With HSE06 hybrid DFT, we obtain for Nb₂Ti₃Ir intermetallic (#166) a calculated energy gap of 0.0 eV.
Calculations on TiPd7 (I4/mmm) (+2.4% biaxial strain in the (100) plane, other dimensions held) with r2SCAN meta-GGA (remark: without LO-TO splitting) yield a highest Γ-point phonon frequency of 198 cm-1.
With HISS, we obtain for ordered Al₁.₅Ga₀.₅CO (#42) (+1.6% uniaxial deformation along [010], cell otherwise fixed) a calculated energy gap of 2.5 eV.
Calculations on HgScAu2Si2 (P-6m2) with PET-OMAD-S (machine-learned potential) yield an isotropic shear modulus μ (Hill approximation) of 37.74 GPa, a VRH-averaged elastic modulus E of 100.8 GPa, an elastic stiffness c11 of 185.5 GPa, an elastic stiffness c12 of 87.33 GPa, an elastic stiffness c13 of 66.27 GPa and an elastic stiffness c33 of 131.7 GPa.
Calculations on TiPdZnIn intermetallic (#216) with r2SCAN meta-GGA yield a ΔH_f of -0.4 eV atom⁻¹.
With HSE06 hybrid DFT, we obtain for Rh2Pt (Immm) a calculated energy gap of 0.0 eV.
Calculations on RbAu3S2 (P-3m1) with GGA-PBEsol yield a bulk modulus B of 14 GPa.
Calculations on Fe₃GaAl₂ intermetallic (#123) (-3.6% biaxial (001) strain at constant perpendicular cell length) with PBEsol+DMFT yield a calculated energy gap of 0.0 eV.
With HSE06 hybrid DFT, we obtain for Ti3Si (Pm-3m) a calculated energy gap of 0.0 eV.
Calculations on cadmium thiogallate (CdGa₂S₄) (#82) (in the CoGa₂S₄ lattice) with GGA-PBEsol (remark: without LO-TO splitting) yield a highest Γ-point phonon frequency of 401 cm-1. As measured, unstrained CdGa2S4 (I-4) has a highest zone-centre phonon of 363 cm⁻¹ (single crystal, room-temperature Raman).
Calculations on As₄O₇ (#2) with r²SCAN+D3(BJ) (remark: without LO-TO splitting) yield a highest Γ-point phonon frequency of 845 cm-1.
Calculations on ordered Ta₀.₅Nb₀.₅N (#25) with GGA-PBEsol yield a Debye temperature derived from elastic moduli of 702.1 K.
With r2SCAN meta-GGA, we obtain for HfNb5Pd2 (Immm) (+1% biaxial strain in the (100) plane) a first-shell Pd bond distance (max.) of 3.148 Å and a lattice strain Δd/d_0 of the (100) planes of -1.600 %.
Calculations on Cu₂HfSTe₂ (#12) with r2SCAN meta-GGA yield a hole effective mass (harmonic mean over directions) of 0.326 m_0.
Calculations on ordered Mg₀.₂₅Cd₀.₇₅S₀.₂₅Se₀.₇₅ (#160) (+2% (0001) biaxial strain) with HSE06 hybrid DFT yield a calculated energy gap of 1.8 eV.
With HSE06 hybrid DFT, we obtain for zirconium germanate (ZrGeO₄) (#65) (-0.8% (010) biaxial strain) a calculated energy gap of 3.2 eV.
With r²SCAN+D3(BJ), we obtain for niobium monoxide (NbO) (#221) an average DOS within approximately ±0.2 eV of the Fermi level of 0.329 states/eV per atom.
Calculations on RhNi₃ intermetallic (#139) with HSE06 hybrid DFT (remark: doubtful: the cell isn't fully relaxed) yield an average DOS within approximately ±0.2 eV of the Fermi level of 0.613 states/eV per atom, a degree of spin polarisation around E_F of -60.14 %, an elastic stiffness c11 of 40.23 GPa, an elastic stiffness c12 of 245.8 GPa, an elastic stiffness c13 of 177.2 GPa and an elastic stiffness c33 of 182.8 GPa.
With PET-OMAD-S (machine-learned potential), we obtain for Cu₂CdGeTe₂Se₂ (#5) a ΔH_f of -0.2 eV atom⁻¹.
Calculations on hafnium tin selenide (HfSnSe₄) (#12) with r²SCAN+rVV10 (remark: without LO-TO splitting) yield a highest Γ-point phonon frequency of 236 cm-1.
With DD-r²SCANH, we obtain for zinc nitride (ZnN₆) (#14) (under uniaxial strain of +1.5% in the [010] direction) a calculated smallest valence-to-conduction band gap at the same k-point of 7.016 eV.
Calculations on NaScSe2 (R-3m) with GGA-PBEsol yield a ΔH_f of -1.6 eV atom⁻¹.
Calculations on CaHfO3 (Cmcm) with MACE-MPA-0 (machine-learned potential) yield a ΔH_f of -3.5 eV atom⁻¹. As measured, CaHfO3 (Pnma) has a formation enthalpy of -433 kcal/mol (298 K).
Calculations on CaF2-type nickel disilicide (+0.75% (110) biaxial strain) with MACE-MPA-0 (machine-learned potential) yield a lowest ω_opt(Γ) (< 0 if imaginary) of 254.1 cm-1.